| Crystal | Space group | Case | Theory | Remark | Result | experiment |
|---|---|---|---|---|---|---|
| AlZnEuP₂ | P2₁/m | - | SevenNet-0 (machine-learned potential) | - | formation energy per atom -0.76 eV atom⁻¹ | - |
| niobium pentabromide (NbBr₅) | I4/m | - | r²SCAN+D3(BJ) | - | directionally averaged hole effective mass (harmonic mean) 2.016 mₑ | - |
| CdZn₃ | I4/mmm | - | DFT (r2SCAN) | - | density of states within about 0.2 eV of the Fermi energy 0.313 states/eV per atom; average band velocity magnitude at E_F 14.05 10⁵ m/s | - |
| Al₂GaN₃ | P3̄m1 | - | DFT-PBE | - | lattice parameter along the a axis 2.925 Å; unit-cell parameter c 14.36 Å; theoretical density 5.174 g/cm^3; mean NN distance 2.062 Å | - |
| bixbyite lanthana | - | ε_biax = +1.6% in the (111) plane | r²SCAN+D3(BJ) | - | mean atomic volume 18.6 Å³ per atom | unstrained La2O3 (Ia-3): volume 18.62 Å³/atom (diffraction) |
| ZrPCl | P3m1 | -2.4% biaxial strain in the (0001) plane | r²SCAN+rVV10 | - | strain energy 11.85 meV atom⁻¹; direction-averaged in-plane stress σ_ip (positive for tension) -3.354 GPa | - |
| caesium hexafluorobromate (CsBrF₆) | R3̄ | - | TPSS | - | computed minimum direct band gap 4.196 eV | - |
| PtVSi | F4̄3m | at p = 16 GPa | DFT-PBE | - | mean atomic volume 15.2 Å³ per atom | - |
| MoW₃B₈ | P3m1 | strained +2.25% in shear between [112̄0] and [11̄00] | PET-OMat-S (machine-learned potential) | - | strain energy 3.247 meV atom⁻¹; tangential stress 5.011 GPa | - |
| GaIn₂YN₄ | I4/mmm | - | DFT-PBEsol | doubtful: the gap is so narrow that the bands may be crossed or inverted | computed minimum direct band gap 0.444 eV | - |
| rutile germania | P4₂/mnm | +2.25% biaxial strain parallel to (001), zero out-of-plane strain | DFT-PBE | - | lowest optical-branch frequency at the BZ center (negative for an imaginary mode) 164.6 cm^-1 | - |
| Sc₂YLaO₆ | P4/mmm | - | SevenNet-0 (machine-learned potential) | - | lowest optical-branch frequency at the BZ center (negative for an imaginary mode) -296.6 cm^-1 | - |
| CrTiHf₂N₄ | P2/m | +1.5% biaxial strain parallel to (100), zero out-of-plane strain | DFT-PBE | - | density of states within about 0.4 eV of the Fermi energy 0.440 states/eV per atom; max. atomic spin moment m_s 1.791 Bohr magnetons; strain energy 8.531 meV atom⁻¹; direction-averaged in-plane stress σ_ip (positive for tension) 8.400 GPa | - |
| lithium calcium germanate (Li₂CaGeO₄) | I4̄2m | ε_biax = -1% in the (001) plane | DFT-PBEsol | - | out-of-plane strain normal to (001) 1.674 % | - |
| SnMgO₂ | P4mm | - | vdW-DF-cx | - | mean atomic volume 17.5 Å³ per atom | - |
| GeSi₃ | Pmn2₁ | ε_biax = -1.5% in the (010) plane | SevenNet-l3i5 (machine-learned potential) | - | lowest optical-branch frequency at the BZ center (negative for an imaginary mode) 104.9 cm^-1 | - |
| MgCa₃LiB₃N₆ | R3̄m | ε_biax = +3.6% in the (0001) plane | DFT (r2SCAN) | - | out-of-plane strain normal to (0001) -2.003 % | - |
| PbGe₉ | R3m | - | DFT (LDA) | - | density of states within about 0.2 eV of the Fermi energy 0.088 states/eV per atom | - |
| TiGdO₃Cl | C2/m | - | PBE+U | - | formation energy per atom -3.51 eV atom⁻¹ | - |
| InGaSSe | - | sheet | DFT (LDA) | doubtful | E_vac − E_CBM 4.61 eV | - |
| Bi₂Se₂Te | - | two-dimensional (2D) nanosheet | DFT (r2SCAN) | - | E_vac − E_VBM 6.11 eV | - |
| hcp zinc | P6₃/mmc | ε_[0001] = +1%, uniaxial | PBE+D3(BJ) | - | mean atomic volume 14.5 Å³ per atom | unstrained Zn (P63/mmc): volume 15.21 Å³/atom (diffraction) |
| In₅Cu₂ | I4/mmm | at p = 4 GPa | DFT-PBE | - | ΔV/V_0 -6.883 % | - |
| cobalt (Co) | Fm3̄m | ε_[110] = -1.5%, uniaxial | PW91 | - | density of states within about 0.2 eV of the Fermi energy 1.124 states/eV per atom; average band velocity magnitude at E_F 3.785 10⁵ m/s; near-E_F spin polarization -73.45 %; max. atomic spin moment m_s 1.667 Bohr magnetons | Co (cubic close-packed (fcc), nanocrystalline, Fm-3m): ordered moment 1.8 μB (film, 21.6 nm, for Co, 300 K, SQUID magnetometry) |
| GeSi2O6 | C2 | -1.2% uniaxial strain along [001] | DFT-PBEsol | - | mean atomic volume 13.0 Å³ per atom | - |
| V₂HfTm₂Sb₆ | Pmmn | - | DFT-PBE | - | formation energy per atom -0.48 eV atom⁻¹ | - |
| Ge2ScGaTe5 | P3m1 | - | DFT-PBE | - | density of states within about 0.2 eV of the Fermi energy 0.403 states/eV per atom | - |
| B8 beryllium selenide | - | - | DFT-PBEsol | - | lowest optical-branch frequency at the BZ center (negative for an imaginary mode) -163.8 cm^-1; average high-frequency dielectric constant 11.88; directionally averaged long-wavelength refractive index 3.447; linear birefringence (e-ray index minus o-ray index) 0.181 | BeSe (F-43m): electronic permittivity 6.1 |
| TaLaCa₂O₆ | Pmm2 | at p = 2 GPa | DFT-PBEsol | - | mean atomic volume 16.2 Å³ per atom | - |
| CrNbHfN₃ | P3m1 | - | DFT-PBE | - | density of states within about 0.2 eV of the Fermi energy 0.342 states/eV per atom; near-E_F spin polarization -6.55 %; max. atomic spin moment m_s 2.286 Bohr magnetons | - |
| SnZrCa₂O₆ | Pmm2 | - | DFT-PBE | - | CBM effective mass 0.41 mₑ | - |
| BaGeCO | R3m | - | DFT-PBEsol | - | density of states within about 0.2 eV of the Fermi energy 1.231 states/eV per atom; average band velocity magnitude at E_F 1.543 10⁵ m/s | - |